GGA-PBEsol run on wurtz-stannite CdCu₂S₄Si, +1.5% uniaxial deformation along [010] finished: average volume per atom = 18.8 Å3/atom; vs experiment: unstrained CdCu2S4Si (Pmn21): volume 19.24 Å³/atom (diffraction)
HISS run on Cu₂GeO₄ in Fddd, orthorhombic finished: average volume per atom = 10.6 Å3/atom
GGA-PBEsol run on CuGaNb₄ in I422, tetragonal finished: average volume per atom = 16.2 Å3/atom
r2SCAN+rVV10 run on Ni5Al3 in Cmmm, +2% biaxial strain in the (100) plane finished: average volume per atom = 11.3 Å3/atom
HSE run on Rh₄RuTi₅ in P4/mmm, tetragonal finished: average volume per atom = 14.5 Å3/atom
optPBE-vdW run on ClLuMoO₄ in P1̄, triclinic, ε_biax = +2% in the (001) plane finished: average volume per atom = 17.6 Å3/atom
GFN1-xTB (tight binding) run on Ni₃Si (trinickel silicide) in P6₃/mmc, hexagonal finished: average volume per atom = 12.6 Å3/atom
MACE-MPA-0 (machine-learned potential) run on Co₃Ti in R3̄m, rhombohedral finished: average volume per atom = 11.7 Å3/atom; vs experiment: Co3Ti (Pm-3m): volume 11.80 Å³/atom (diffraction)
GGA-PBEsol run on AlGaIn₂Se₄ in P1, triclinic finished: average volume per atom = 25.8 Å3/atom
SevenNet-l3i5 (machine-learned potential) run on CdF₆Ir in R3̄, rhombohedral finished: average volume per atom = 16.1 Å3/atom
DFT-LDA run on SiP (silicon phosphide) in R3̄m, rhombohedral finished: average volume per atom = 19.3 Å3/atom; vs experiment: SiP (Cmc21): volume 20.64 Å³/atom (293 K, diffraction)
HSE run on Sr2Nb2O7 in Cmc21 finished: average volume per atom = 13.9 Å3/atom; vs experiment: volume 13.58 Å³/atom (diffraction)
r²SCAN run on WC-type hafnium monosulfide, ε_biax = -1.2% in the (112̄0) plane finished: average volume per atom = 16.9 Å3/atom
HISS run on Rb3YCl6 in R-3 finished: average volume per atom = 35.8 Å3/atom
DFT-LDA run on NaSe₂Ti in I4̄m2, tetragonal finished: average volume per atom = 22.6 Å3/atom
r²SCAN run on Al4SnSb2Te in I-42m finished: average volume per atom = 29.9 Å3/atom
PET-OMat-S (machine-learned potential) run on RbTaF6 in Fm-3m, -1% uniaxial strain along [001] finished: average volume per atom = 26.6 Å3/atom
GGA-PBEsol run on Ca4Cu3AuGa2 in Cm, +1% biaxial strain in the (001) plane finished: average volume per atom = 20.9 Å3/atom
r2SCAN+rVV10 run on GaSiTe in C2/m, monoclinic finished: average volume per atom = 26.6 Å3/atom
HSE run on C₂Sc₃ in P3̄m1, trigonal, at a pressure of 10 GPa finished: average volume per atom = 13.7 Å3/atom
GGA-PBEsol run on NbB2 in I41/amd finished: average volume per atom = 9.1 Å3/atom
DFT-LDA run on TiSTe in P63mc finished: average volume per atom = 21.3 Å3/atom
optB88-vdW run on KSnFI2 in P21/m finished: average volume per atom = 32.2 Å3/atom
MACE-MPA-0 (machine-learned potential) run on Ag4CuAu3Sb4 in I-42m finished: average volume per atom = 21.6 Å3/atom